| compound | system | theory | result | measured |
|---|---|---|---|---|
| 1T-SSeSn | neutral vacant sulfur site (Va_{S}), 27-atom supercell | rev-vdW-DF2 | theoretical widest gap near the Fermi level 0.303 eV; theoretical gap between filled and empty levels 0.303 eV | SSeSn (alloy, P-3m1): band gap = 1.59 eV (nanostructure, diffuse reflectance) |
| FeSi-type GeRu | - | LDA | theoretical gap between filled and empty levels 0.119 eV | - |